Computed values

compound	space group	case	functional	volume [Å³ per atom]	experiment
MgSnSSe	R3m	-	DFT-PBEsol	22.2	-
Ti	Fm-3m	-	DFT-r2SCAN	17.4	Ti (P63/mmc): volume = 17.64 Å³/atom (diffraction)
Ge2Si	I4/mmm	-	DFT-r2SCAN	19.0	-
VSnS4	P3m1	ε_biax = -1.5% in the (0001) plane	PBE+D3(BJ)	19.4	-
HgZn4S5	R3m	-	MACE-MPA-0 (machine-learned potential)	21.5	-
NiZrF6	Fm-3m	-	DFT-PBE	16.5	-
Fe6PtPd	P4/mmm	-	DFT-PBEsol	12.4	-
Cd2SSe	P4/mmm	started as P4/mmm	PET-OMat-S (machine-learned potential)	22.3	-
BaPbZrNbO6	P4mm	-	SevenNet-0 (machine-learned potential)	14.7	-
Li2TiTeO6	R3	-	DFT-PBEsol	9.9	-
Ba2ZrTiO6	P4/mmm	-	DFT-PBEsol	13.7	-
IrCuAl	F-43m	-	PET-OMat-S (machine-learned potential)	15.3	-
BaSnSTe	Pmm2	-	DFT-PBE	35.8	-
BaZr3O6	R32	-	PET-MAD-S 1.6+D3(BJ) (machine-learned potential)	13.6	-
NaGaSi2O6	C2/c	uniaxial strain ∥ [010]: +0.75%	DFT-PBE	11.0	unstrained NaGaSi2O6 (C2/c): volume = 10.44 Å³/atom (296 K, diffraction)
InGaAl2O6	R3	uniaxial strain ∥ [0001]: -2.4%	DFT-PBEsol	9.6	-